Sn2SiS4 (space group #14), +1.5% uniaxial strain along [010] by DFT-LDA -> mh* (harmonic average over directions) 1.325 m₀
Al3P2As (space group #156) by DFT-LDA -> mh* (harmonic average over directions) 0.301 m₀
Ta (space group #229), +2.4% uniaxial strain along [110], other dimensions held by DFT (PBEsol) -> density of states within about 0.2 eV of the Fermi energy 1.383 states/eV per atom, ⟨vF⟩ 5.729 10⁵ m/s
CSi5 (space group #187), +1% biaxial strain in the (0001) plane by r2SCAN meta-GGA -> average volume per atom 17.0 Å^3/atom
Fe7CoN2 (space group #123) by DFT (PBE) -> density of states within about 0.2 eV of the Fermi energy 1.032 states/eV per atom, spin polarization near the Fermi level -53.91 %, largest local magnetic moment (spin contribution) 2.975 Bohr magnetons
CdCoO2 (space group Pmmm) by vdW-DF-C09 -> density of states within about 0.4 eV of the Fermi energy 0.868 states/eV per atom, largest local magnetic moment (spin contribution) 2.435 Bohr magnetons
CsAsF6 (space group #148) by DFT (PBE) -> density 3.501 g/cm^3, mean NN distance 1.969 Å, cell parameter along the c axis 8.173 Å, average distance from the As site to its 6 nearest neighbors 1.789 Å; vs experiment: c = 8.05 Å (single crystal, single-crystal X-ray diffraction)
AlN, -2.4% biaxial strain in the (0001) plane by SevenNet-l3i5 (machine-learned potential) -> average volume per atom 10.3 Å^3/atom; vs experiment: unstrained AlN (P63mc): volume = 10.43 Å³/atom (diffraction)
Pb2FeBiO6 (space group P4/mmm) by DFT (PBEsol) -> calculated E_gap 0.00 eV
RePdSe4 (space group #156), at 1.5 GPa by rev-vdW-DF2 -> density of states within about 0.2 eV of the Fermi energy 0.675 states/eV per atom, spin polarization near the Fermi level 58.22 %, largest local magnetic moment (spin contribution) 0.794 Bohr magnetons
NbTaPdS6 (space group #8), +1.5% uniaxial strain along [010] by PBE+D3(BJ) -> density of states within about 0.2 eV of the Fermi energy 0.145 states/eV per atom, strain-induced change in total energy 2.017 meV/atom, tension-positive uniaxial stress 2.469 GPa
Pd2PrSb2 (space group #139), on the lattice of PrNi2Sb2 by r2SCAN meta-GGA -> density of states within about 0.2 eV of the Fermi energy 0.844 states/eV per atom, spin polarization near the Fermi level 64.58 %, largest local magnetic moment (spin contribution) 2.251 Bohr magnetons
SnGeSe2, nanosheet, +4.5% biaxial strain in its plane by r²SCAN+rVV10 -> strain-induced change in total energy 23.33 meV/atom, avg. in-plane σ2D (tension > 0) 3.275 N/m
Sn3HfZr2O9 (space group Cmmm) by DFT (PBEsol) -> average electron effective mass 0.26 m₀
ZrHfSnSrO6 (space group #160), -0.5% biaxial strain in the (0001) plane by DFT (PBE) (remark: doubtful) -> mh* (harmonic average over directions) 1.253 m₀
Pb2ZrTiO6 (space group P4/mmm) by MACE-MPA-0 (machine-learned potential) (remark: without LO-TO splitting) -> maximum zone-center phonon frequency (no LO-TO splitting) 749 cm⁻¹
ZnCa5O6 (space group #187), +3% biaxial strain in the (0001) plane by PBE+D3 -> average electron effective mass 0.46 m₀
BaZnOSe (space group Pm) by HSE06 hybrid DFT -> calculated Eg^dir 1.936 eV
PtLi2P2O7 (space group #74) by PBE+U (remark: doubtful) -> mh* (harmonic average over directions) 0.738 m₀
NiCoRuSi6 (space group #156), +2.25% shear strain between [11-20] and [0001] by r2SCAN meta-GGA -> density of states within about 0.2 eV of the Fermi energy 0.327 states/eV per atom
luzonite AlGa3As4 (space group #215), at 2 GPa by r2SCAN meta-GGA -> unit cell dimension a 5.622 Å, density 5.007 g/cm^3, mean NN distance 2.434 Å, shortest Ga–neighbor distance in the first coordination shell 2.435 Å, maximum first-shell bond length around gallium 2.435 Å, change in cell volume -2.524 %
InSbSeTe2, nanosheet by HSE06 hybrid DFT -> CBM depth below vacuum 4.83 eV
LiPbP (space group P42/mmc) by DFT (PBEsol) -> formation energy per atom -0.13 eV atom⁻¹
HfGeTi2O8 (space group #89), at 15 GPa by DFT (PBE) -> change in cell volume -6.269 %